First-principles data

Task: estimate the CHGNet 0.3.0 (machine-learned potential) result for 2H-copper aluminum dioxide [P6₃/mmc, no. 194] (-1.5% [0001] uniaxial strain).
Answer: energy relative to the unstrained cell 2.987 meV/atom and uniaxial stress, positive in tension -6.046 GPa

Task: estimate the PBEsol+D3 result for rhombohedral ordered Ga₀.₅Al₁.₅O₃ [R3̄, no. 148] (R3̄ chemical order, 50% hetero-pairs) (remark: doubtful: it includes the strain energy of another functional's geometry).
Answer: formation energy -2.84 eV per atom

Task: estimate the optB88-vdW result for CaCu5-type YCu₅ [P6/mmm, no. 191] ((0001) plane strained biaxially by -1.5%).
Answer: energy relative to the unstrained cell 4.173 meV/atom and mean in-plane stress, positive in tension -3.033 GPa

Task: estimate the r2SCAN+rVV10 result for tetragonal ZnSn₃O₄ [P4mm, no. 99] (remark: doubtful).
Answer: electron effective mass 0.54 electron masses

Task: estimate the PBE+D3(BJ) result for hexagonal MoSSe [P6₃mc, no. 186].
Answer: energy relative to the P3m1 order -4.948 meV/atom

Q: What does GGA-PBE give for orthorhombic W₃CrO₁₂ [Pmmm, no. 47]?
A: The volume is 13.5 Å³ per atom.

Task: estimate the GGA-PBEsol result for tetragonal Mn₆RuPtN₂ [P4/mmm, no. 123] (remark: doubtful).
Answer: density of states within about 0.2 eV of the Fermi level 0.906 states/eV per atom, spin polarisation near the Fermi level 28.26 % and largest spin moment on one atom 3.089 μB

Q: What does GGA-PBE give for Ca2LaFeO6 [R-3] (-3.6% biaxial strain in the (0001) plane, other dimensions held)?
A: The largest spin moment on one atom is 2.280 μB, the energy relative to the unstrained cell is 38.27 meV/atom and the mean in-plane stress, positive in tension is -13.74 GPa.

Task: estimate the GGA-PBE result for CoSBr [Pmmn].
Answer: magnetic moment 0.00 μB per atom

Q: What does GLLB-SC give for tetragonal ordered Hf₀.₅Zr₀.₂₅Ti₀.₂₅O₂ [I4̄2m, no. 121] (+1.6% strain along [100], no Poisson relaxation)?
A: The calculated band gap is 5.56 eV.

Q: What does GGA-PBEsol give for tetragonal WReO₆ [P4/mmm, no. 123] ((110) plane strained biaxially by +3%)?
A: The density of states within about 0.2 eV of the Fermi level is 0.183 states/eV per atom.

Q: What does GGA-PBE give for InGaPSb [P3m1]?
A: The volume is 28.3 Å³ per atom.

Q: What does GGA-PBEsol give for monoclinic ordered TaW₀.₂₅Mo₀.₇₅N₂ [C2/m, no. 12] ((010) plane strained biaxially by +0.75%)?
A: The density of states within about 0.4 eV of the Fermi level is 0.404 states/eV per atom, the energy relative to the unstrained cell is 2.498 meV/atom and the mean in-plane stress, positive in tension is 5.191 GPa.

Task: estimate the GGA-PBEsol result for thortveitite-type indium pyrosilicate (at a pressure of 12 GPa).
Answer: lattice constant a 6.529 Å, lattice constant b 8.352 Å, lattice constant c 4.634 Å, density 5.335 g/cm³, mean distance to the nearest neighbour 1.700 Å and shortest distance from Si to its first shell of neighbours 1.606 Å
When In2Si2O7 (C2/m) is measured, a = 6.626, b = 8.604, c = 4.707 Å (single crystal, 300 K, single-crystal X-ray diffraction, on the paper's own axes). When In2Si2O7 (C2/m) at ambient pressure is measured, the density is 5112 kg/m³.

Task: estimate the PET-OMat-S (machine-learned potential) result for dhcp aluminium [P6₃/mmc, no. 194] ((0001) plane strained biaxially by +3%).
Answer: volume 16.9 Å³ per atom
As measured, unstrained Al (Fm-3m) has a volume of 16.41 Å³/atom (diffraction).

Q: What does GGA-PBE give for tetragonal LuSH [P4/nmm, no. 129]?
A: The electron effective mass is 0.35 electron masses.